DFT results

ellisite (Tl3AsS3) (space group No. 160), same cell size and shape as Tl3SbS3
functional: hybrid DFT (HSE06)
calculated direct gap E_g,dir: 2.011 eV

In4Se3S (space group No. 8)
functional: DD-r2SCANH
calculated direct gap E_g,dir: 1.626 eV

TlLi2AsI6 (space group No. 148), uniaxially strained by -1% along [0001]
functional: DD-r2SCANH
calculated direct gap E_g,dir: 2.979 eV

Si2CGe (space group I-42d)
functional: DFT (r2SCAN)
calculated direct gap E_g,dir: 0.747 eV

Zn2Cd4Se5Te (space group No. 156), 0.5 GPa
functional: r2SCAN0
calculated direct gap E_g,dir: 1.686 eV

CdAl2Se4 (cadmium aluminum selenide) (space group No. 111), same cell size and shape as CuAl2Se4
functional: hybrid DFT (HSE06)
calculated direct gap E_g,dir: 3.204 eV
measured: unstrained CdAl2Se4 (I-4): band gap = 3.08 eV (13 K, optical energy gap)

Cs2Ca2AsBi (space group P4mm)
functional: mBEEF
calculated direct gap E_g,dir: 1.693 eV

ZnMgSSe (space group No. 160), -1.5% isotropic strain within the (10-10) plane
functional: HSEsol
calculated direct gap E_g,dir: 2.594 eV

ZnSnO3 (zinc tin trioxide) (space group No. 38)
functional: AM05+U
calculated direct gap E_g,dir: 0.798 eV
measured: ZnSnO3 (R-3): optical gap = 3.7 eV (at an unstated temperature, by optical absorption)

Lu4Ba3O9 (space group No. 155), -1% isotropic strain within the (0001) plane
functional: DFT-PBEsol
calculated direct gap E_g,dir: 3.177 eV
measured: unstrained Lu4Ba3O9 (R3): band gap = 5.64 eV (powder, diffuse reflectance)

Mg2Nb2O7 (space group C2/m)
functional: DFT (LDA)
calculated direct gap E_g,dir: 3.462 eV

CdS (cadmium monosulfide) (space group No. 160)
functional: hybrid DFT (HSE06)
calculated direct gap E_g,dir: 2.168 eV
measured: CdS (wurtzite, P63mc): band gap = 2.41 eV (300 K)